Simulation summary

Experimentally, MnBr2 (P-3m1) has a band gap of 4.4 eV (film, 1 layer, 1.7 K, scanning tunnelling spectroscopy). With rev-vdW-DF2, we obtain for a neutral Mn vacancy in MnBr2 (space group P63mc) (24-atom cell) a theoretical largest energy gap near the Fermi level of 0.622 eV and a theoretical occupied-unoccupied gap of 0.000 eV.
Calculations on an arsenic-for-antimony substitution (As_Sb) in Bi2Hf4SbP (space group P-3m1) (1 in 4) with PBEsol yield a density of electronic states g(E) within roughly 0.4 eV on either side of the Fermi level of 0.304 states/eV per atom.
With PBEsol, we obtain for RuW4Ta5 (space group P4/mmm) a mean atomic volume of 16.3 Å³/atom.
With DD-RSH-CAM, we obtain for a neutral native zinc interstitial (Zn_i) in ZnCd3Se4 (space group P-43m) (32-atom cell) a theoretical largest energy gap near the Fermi level of 1.202 eV and a theoretical occupied-unoccupied gap of 1.202 eV.
Calculations on a tantalum-for-zirconium substitution (Ta_Zr) in Nb2ZrCN2 (space group P-3m1) (1 in 4) with r²SCAN yield a substitutional energy of 1.95 eV.
Calculations on neutral antisite arsenic on the phosphorus sublattice (As_P) (site 2 of 7) in AlIn7P7As (space group Pm) (32-atom cell) with HSE06 yield a theoretical largest energy gap near the Fermi level of 1.382 eV and a theoretical occupied-unoccupied gap of 1.382 eV.
With HSE06+D3, we obtain for a two-dimensional (2D) nanosheet of Pt2SnSe6 (space group P-31m) (1 layer) a cleavage energy Ecl of 0.24 J/m².
Calculations on the (0001) surface of Pd3S2 (space group R32) (10.3 Å film) with MACE-MPA-0 (machine-learned potential) yield a surface energy σ of 0.29 J/m².
Calculations on a zinc-for-sodium substitution (Zn_Na) in Na2CS3 (space group C2/c) (1 in 12) with HSE06 (remark: doubtful: it includes the strain energy of another functional's geometry) yield a substitutional energy of 2.00 eV.
Calculations on a neutral phosphorus monovacancy (V_P) (site 2 of 3) in Al6N2P3As (space group Cm) (36-atom cell) with HSE06 yield a theoretical largest energy gap near the Fermi level of 0.716 eV and a theoretical occupied-unoccupied gap of 0.000 eV.
Calculations on Zn2CdRb2O4 (space group C2/m) with HSE06 yield a theoretical largest energy gap near the Fermi level of 2.593 eV and a theoretical occupied-unoccupied gap of 2.593 eV.
With PET-OMAD-S (machine-learned potential), we obtain for OsZr4 (space group P-1) a bulk modulus K of 104 GPa.
With HSE06, we obtain for Ga2AlZn3Ir6 (space group Cmmm) a theoretical band gap of 0.00 eV.
With r²SCAN, we obtain for the (100) surface of ZrAu2 (space group I4/mmm) (3.5 Å film) a density of electronic states g(E) within roughly 0.2 eV on either side of the Fermi level of 0.936 states/eV per atom.
With LDA, we obtain for a neutral sulfur monovacancy (V_S) (site 5 of 5) in Pt2Sn2S7Te (space group Cm) (24-atom cell) a theoretical largest energy gap near the Fermi level of 0.237 eV and a theoretical occupied-unoccupied gap of 0.237 eV.
With r²SCAN, we obtain for a chromium-for-iron substitution (Cr_Fe) in NiCo3Fe (space group R3m) (1 in 7) (remark: doubtful) a density of electronic states g(E) within roughly 0.4 eV on either side of the Fermi level of 0.847 states/eV per atom, a degree of spin polarisation around EF of -66.01 %, a M_tot per cell of 56.31 μ_B and a maximum atom-resolved spin moment of 3.030 μ_B.
With HSE06, we obtain for a neutral N vacancy (site 4 of 4) in Ti5NbC2N4 (space group P3m1) (48-atom cell) (remark: doubtful: the cells may differ in a second way, such as a distortion that only some of them made, so their differences needn't come from the stated change) a density of electronic states g(E) within roughly 0.4 eV on either side of the Fermi level of 0.253 states/eV per atom.
Calculations on Lu2V3O8 (space group C2/m) with PBEsol yield an E_form of -2.89 eV atom⁻¹.
Calculations on a cadmium-for-aluminum substitution (Cd_Al) (site 3 of 3) in Al2GaInP4 (space group P-4m2) (1 in 8) with r²SCAN yield a unit-cell parameter a of 3.937 Å, a unit-cell parameter c of 22.66 Å, a ⟨dNN⟩ (dopant site, 4-fold coordination) of 2.540 Å and a relative change in mean atomic volume of 1.282 %.
Calculations on AlCu4WTi2(001) surface (space group P2_1/m) (11.3 Å film) with r²SCAN yield a vacuum work function of 3.60 eV.
With PBEsol, we obtain for Au3Ni5Co2Fe2 (space group Cm) a Ni–neighbour distance averaged over the 12 closest atoms of 2.588 Å and an Au–neighbour distance averaged over the 12 closest atoms of 2.624 Å.
With HSE06, we obtain for a (110) slab of AgMg3Sr4 (about 11 Å thick (on the ordered crystal's own axes), with Ba for the outermost Sr) a density of electronic states g(E) within roughly 0.2 eV on either side of the Fermi level of 0.863 states/eV per atom.
With r2SCAN+SOC, we obtain for MnScS2 (space group P4/mmm) a net magnetization of 1.10 μB/atom.
Calculations on the (100) surface of Ba2AgSbO6 (space group I4/m) (5.6 Å film) with r2SCAN+D4 yield an ionization energy of 5.51 eV.
Calculations on a neutral fluorine monovacancy (V_F) (site 2 of 3) in SnCsF3 (space group Pnma) (40-atom cell) with AM05 yield a theoretical largest energy gap near the Fermi level of 2.103 eV and a theoretical occupied-unoccupied gap of 0.766 eV.
With SevenNet-0 (machine-learned potential), we obtain for Sr2ZnGe2OS6 (space group P-421m) an elastic constant C44 of 17.33 GPa, a Hill-averaged Poisson ratio of 0.294, a polycrystalline longitudinal sound velocity of 4.377 km/s, a vt (polycrystal) of 2.366 km/s and a Debye temperature from elastic constants of 273.7 K.
With r²SCAN, we obtain for a titanium-for-tungsten substitution (Ti_W) in hexagonal WC (1 in 18) a substitutional energy of 0.15 eV.
With vdW-DF-cx, we obtain for the (100) surface of CsGaH4 (space group Pnma) (9.9 Å film) (remark: doubtful: it includes the strain energy of another functional's geometry) a surface energy σ of 0.22 J/m².
Calculations on CrAsTe(100) surface (space group Pca2_1) (6.3 Å film) with LDA yield an electron affinity χ of 4.78 eV.
With PBEsol, we obtain for Sn2HfSc3C2(11-20) surface (space group P3m1) (6.7 Å film) a density of electronic states g(E) within roughly 0.2 eV on either side of the Fermi level of 0.502 states/eV per atom.
Calculations on a neutral titanium monovacancy (V_Ti) (site 2 of 3) in Ti5C3P2 (space group R-3m) (40-atom cell, from the pure elements) with PBEsol yield an E_f of 5.72 eV.
Calculations on melilite-type Y2Be2SiO7(100) surface (10.9 Å film) with PBEsol yield a theoretical band gap of 4.29 eV.